Calculated properties

PBE0 run on Li2Cu2NCl (Immm), +1% biaxial strain in the (010) plane finished: theoretical bandgap energy = 3.43 eV
PBE run on ordered PbZr0.5Ti0.5O3 (P4mm), -1% uniaxial strain along [001] finished: V/N = 14.2 Å^3/atom
PBEsol run on Al2Ti4CN (P-3m1), -1% biaxial strain in the (0001) plane finished: V/N = 13.1 Å^3/atom
PBE run on AlV4S8 (F-43m), +1.12% shear strain between [001] and [110] finished: net spin moment = 0.38 μ_B/atom
PBEsol run on ordered Hf0.5Zr0.5Si0.75Ge0.25 (Pm), -2.4% biaxial strain in the (001) plane finished: cell parameter a = 5.147 angstrom, lattice parameter b = 3.656 angstrom, unit-cell parameter c = 7.571 angstrom, crystallographic density D_x = 8.622 g cm⁻³, avg. NN distance r_NN = 2.538 angstrom, minimum first-shell coordination distance d_min of Zr = 2.630 angstrom
r2SCAN run on VHfO4 (Pc), no spin (remark: doubtful: it includes the strain energy of another functional's geometry) finished: energy difference E − E_FM (reference initialized as FM) = 442.4 meV per V atom
MACE-MPA-0 (machine-learned potential) run on WHfSi4 (P2/c) finished: lowest optical phonon frequency at Γ (imaginary shown as negative) = 90.52 cm⁻¹
vdW-DF-C09 run on alpha-SnBaP2O8, -3% uniaxial strain along [010] finished: V/N = 13.6 Å^3/atom [observed: unstrained SnBaP2O8 (C2/m): volume 14.13 Å³/atom (293 K, diffraction)]
PBEsol run on PbSrTi2O6 (P4mm) (remark: without LO-TO splitting) finished: maximum zone-center phonon frequency (no LO-TO splitting) = 762 cm⁻¹
PBEsol run on CoZn5O6 (P3m1), +1% biaxial strain in the (0001) plane (remark: doubtful) finished: density of electronic states g(E) within roughly 0.4 eV on either side of the Fermi level = 0.183 states/eV per atom, spin polarization near E_F = -83.11 %
RPBE run on TaNbP2 (P-6m2) (remark: doubtful) finished: mean Fermi speed = 3.171 10⁵ m/s
PBEsol run on AuAgF4 (I4/mcm), +2% biaxial strain in the (001) plane finished: V/N = 14.8 Å^3/atom [observed: unstrained AuAgF4 (I4/mcm): volume 15.12 Å³/atom (diffraction)]
LDA run on CuAu-I-type GaAs0.5Sb0.5, -1.2% biaxial strain in the (001) plane finished: lowest optical phonon frequency at Γ (imaginary shown as negative) = 61.12 cm⁻¹
PW91 run on AlN (Fm-3m) finished: Voigt–Reuss–Hill shear modulus = 215.6 GPa, E_VRH = 503.7 GPa, total energy per atom referenced to the zinc-blende (B3) structure = 160.8 meV/atom, ν_H = 0.168, isotropic aggregate V_P = 11.56 km s⁻¹ [observed: AlN (P63mc): shear modulus 137 GPa (ceramic, 298 K, hot-pressed), Young's modulus 320 GPa (ceramic), Poisson's ratio 0.25 (ceramic, 298 K); AlN (wurtzite, P63mc): longitudinal speed of sound 11354 m/s, or 11.354 km/s]
PBE run on Cu2BaO2 (I41/amd) (remark: doubtful) finished: theoretical bandgap energy = 1.42 eV
PBEsol run on VZrN2 (P-3m1), -4.5% biaxial strain in the (0001) plane, other dimensions held finished: lowest optical phonon frequency at Γ (imaginary shown as negative) = 214.3 cm⁻¹